First-principles data

According to WC, the (100) facet of Nb-Mo compound NbMo in P4/nmm (9.0 Å slab) (remark: doubtful: it includes the strain energy of another functional's geometry) has a surface energy per unit area of 2.73 J/m².

According to r2SCAN+SOC, copper on the tantalum site (12-fold site) in tantalum boride Ta3B2 in P4/mbm (8.33% Cu doping) has a N(E) within ~0.4 eV of E_F of 0.307 states/eV per atom.

According to DFT-LDA, tin on the germanium site (4-fold site) in yttrium cobalt gallium germanide Y2Co4GaGe3 in C222 (sublattice concentration 1/9) (remark: doubtful: it includes the strain energy of another functional's geometry) has an energy of substitution of 0.70 eV.

According to DD-r2SCANH, a neutral P vacancy (site 1 of 3) in Al2PAs in C2 (36-atom cell) (remark: doubtful: a hybrid seldom loses a moment, so this one has probably kept a false state from its start) has a calculated largest gap near E_F of 1.112 eV, a calculated E_LUMO − E_HOMO of 0.000 eV, a total spin moment m_s of the cell of 0.000 μ_B and a largest local spin magnetic moment μ_spin of 0.000 μ_B.

According to HISS, the (110) surface of Mg2AuAg in Fm-3m (18.5 Å film) has an electron work function of 4.17 eV.

According to TASK, Sb substituting for O in AgNCO in P21/m (1 in 8) has a total spin moment m_s of the cell of 0.997 μ_B.

At the r2SCAN meta-GGA level, tungsten on the molybdenum site in Mo-Ru-Ni compound Mo2Ru3Ni in P-6m2 (25% W doping) shows a N(E) within ~0.4 eV of E_F of 1.020 states/eV per atom and a spin polarization around the Fermi energy of -12.86 %.

At the r2SCAN-L level, aluminum on the germanium site in skutterudite Pt4BaGe12 (8.33% Al doping) shows a N(E) within ~0.4 eV of E_F of 0.458 states/eV per atom.

At the r2SCAN+D3(BJ) level, Ga substituting for Zn in Zn4B6O13 in I-43m (1 in 8) shows a calculated largest gap near E_F of 2.908 eV and a calculated E_LUMO − E_HOMO of 0.700 eV. As measured, undoped Zn4B6O13 (I-43m) has a band gap of 5.82 eV (powder, absorption spectroscopy).

According to AM05, a neutral zinc monovacancy (site 1 of 3) in Sr-Ca-Zn compound Sr2CaZn9 in C2/m (supercell of 36 atoms) has a N(E) within ~0.4 eV of E_F of 0.476 states/eV per atom.

According to r2SCAN-L, a neutral Pd vacancy (site 2 of 3) in Pd5AuIn6 in P2/m (24-atom cell, from the pure elements) (remark: doubtful: it includes the strain energy of another functional's geometry) has an E_f of 0.74 eV.

At the r2SCAN meta-GGA level, the (110) facet of Ni-Zn compound NiZn13 in C2/m (12.0 Å slab) shows a N(E) within ~0.2 eV of E_F of 0.254 states/eV per atom.